Calculated properties

[GGA-PBEsol] tetragonal YCo4Sn2Ge4(001) surface (space group No. 121), slab thickness = 4.2 Å: calculated E_gap = 0.00 eV
[r²SCAN] monoclinic AgZnInSe3(010) surface (space group No. 8), slab thickness = 4.1 Å: electron affinity (EA) = 3.85 eV
[r²SCAN] tetragonal MgRu2B2 (space group No. 127), point defect Cu_Ru, site fraction 1/12: DOS near E_F (about ±0.4 eV) = 0.305 states/eV per atom
[SevenNet-0 (machine-learned potential)] rhombohedral Nb2W3Mo2 (space group No. 166), point defect V_W^{0} (next to 6 Mo and 2 W), 28-atom cell, μ_i = μ_i(pure element): formation enthalpy = 3.37 eV
[optB86b-vdW] hexagonal Pt2SnBi(11-20) surface (space group No. 187), slab thickness = 6.4 Å: DOS near E_F (about ±0.2 eV) = 0.641 states/eV per atom
[r²SCAN] tetragonal TaFe2Al (space group No. 123), point defect V_Al^{0}, 32-atom cell, μ_i = μ_i(pure element): formation enthalpy = 5.05 eV
[HSE] orthorhombic Cd4ZnSe2Te3(010) surface (space group No. 44), slab thickness = 4.4 Å: avg. NN distance r_NN = 2.622 angstrom, slab thickness d between the centres of the outermost atoms = 2.935 angstrom, minimum distance between any two atoms = 2.569 angstrom
[PET-OMat-S (machine-learned potential)] orthorhombic La2InGe (space group No. 38): incompressibility = 51 GPa
[r2SCAN+SOC] Y3Zr3TaN8 (space group R-3m): DOS near E_F (about ±0.4 eV) = 0.176 states/eV per atom
[WC] Mg4HfAg5 (space group P4/mmm), (101) surface, 12.5 Å film (remark: doubtful: it includes the strain energy of another functional's geometry): surface energy γ = 1.46 J/m2
[r²SCAN] rhombohedral Hf5NbN6 (space group No. 155), point defect Sn_Hf (site 2 of 2), 20% Sn-doped: DOS near E_F (about ±0.4 eV) = 0.247 states/eV per atom
[HSE] YAG (Y3Al5O12), point defect Zr_Y, site fraction 1/12: a-axis lattice constant = 11.98 angstrom, ⟨d⟩ from the doped site to its 8 NNs = 2.330 angstrom, per-atom volume change ΔV/V_0 = -0.416 %
[HSE] Rb2AgPS4 (space group P-1): calculated E_g^dir = 3.475 eV; vs observed: band gap 2.6 eV (298 K, diffuse reflectance)
[r²SCAN] cubic CuCoCr4S8 (space group No. 216): DOS near E_F (about ±0.4 eV) = 0.282 states/eV per atom, spin polarization P close to the Fermi level = 82.43 %, maximum spin magnetic moment on a single atom = 2.886 Bohr magnetons
[r²SCAN] Y4Ge7 (space group P21), neutral Ge vacancy (site 4 of 4), 44-atom cell, Y-rich: formation enthalpy = -1.20 eV
[GGA-PBEsol] orthorhombic La2Ni2Ga (space group No. 65): DOS near E_F (about ±0.2 eV) = 0.736 states/eV per atom
[DFT-LDA] cubic WMo(111) surface (space group No. 227), slab thickness = 7.3 Å: DOS near E_F (about ±0.2 eV) = 0.808 states/eV per atom
[optB88-vdW] MgCuP (space group F-43m), (110) surface, 4.1 Å film (remark: doubtful: it includes the strain energy of another functional's geometry): surface energy γ = 0.92 J/m2
[PBEsol+SOC] orthorhombic CoPd2(001) surface (space group No. 71), slab thickness = 12.1 Å: DOS near E_F (about ±0.2 eV) = 1.106 states/eV per atom, maximum spin magnetic moment on a single atom = 2.054 Bohr magnetons, max. abs. orbital moment on a single atom = 0.089 Bohr magnetons
[SOGGA] orthorhombic NiS2(100) surface (space group No. 58), slab thickness = 4.5 Å (remark: doubtful: it includes the strain energy of another functional's geometry): surface energy γ = 0.87 J/m2
[DFT-LDA] monoclinic KRb3Na2Ir2Br12 (space group No. 8) (remark: doubtful: it includes the strain energy of another functional's geometry): mixing energy relative to Rb2NaIrBr6 and K2NaIrBr6 in the P-3m1 structure = 0.062 meV per atom
[r²SCAN] orthorhombic In2PSb(110) surface (space group No. 38), slab thickness = 3.6 Å: WF = 4.58 eV
[optB86b-vdW] LaPd4In2 (space group I4/mmm): DOS near E_F (about ±0.2 eV) = 0.465 states/eV per atom
[GGA-PBEsol] orthorhombic LaCeCuO4 (space group No. 63) (remark: doubtful: the cell and its end members may not have kept one structure): mixing energy relative to La2CuO4 and Ce2CuO4 in the I4/mmm structure = -39.09 meV per atom
[SOGGA] CrB-type MnB(100) surface, slab thickness = 7.3 Å: WF = 4.26 eV
[HSE] Sr2CuGa (space group R3m), Ca substituting for Sr (site 1 of 2), 1 in 14: DOS near E_F (about ±0.4 eV) = 0.628 states/eV per atom
[HSEsol] orthorhombic Pt2Cu5Ge (space group No. 55): calculated E_gap = 0.00 eV
[r2SCAN+SOC] tetragonal Sc2AuAg3 (space group No. 99), point defect Mg_Sc (next to 9 Ag and 1 Au), site fraction 1/8 (remark: doubtful: it includes the strain energy of another functional's geometry): ΔE_sub = 0.75 eV
[r²SCAN] hexagonal Zr6ZnBi2 (space group No. 189): crystallographic density D_x = 8.357 g/cm3, avg. NN distance r_NN = 2.899 angstrom, a-axis lattice constant = 7.785 angstrom, lattice parameter c = 3.902 angstrom, mean nearest-neighbour (NN) distance of bismuth for a coordination number of 9 = 3.066 angstrom
[r²SCAN] Mo3Se4 (space group R-3): a-axis lattice constant = 9.704 angstrom, lattice parameter c = 11.38 angstrom; vs observed: a = 9.54, c = 11.21 Å
[r²SCAN] monoclinic Hf4TaNb3N8 (space group No. 6), point defect V_Hf^{0} (site 2 of 4), 32-site supercell: avg. 1NN radial relaxation around the defect (+ outward, − inward) = 0.073 angstrom, displacement d_max of the most displaced host atom = 0.102 angstrom
[r²SCAN] Mn2CoNi5 (space group P4/mmm), Mo substituting for Mn (next to 12 Ni), 1 in 8: DOS near E_F (about ±0.4 eV) = 0.713 states/eV per atom, spin polarization P close to the Fermi level = -30.55 %, total spin moment m_s of the cell = 44.98 Bohr magnetons, maximum spin magnetic moment on a single atom = 3.699 Bohr magnetons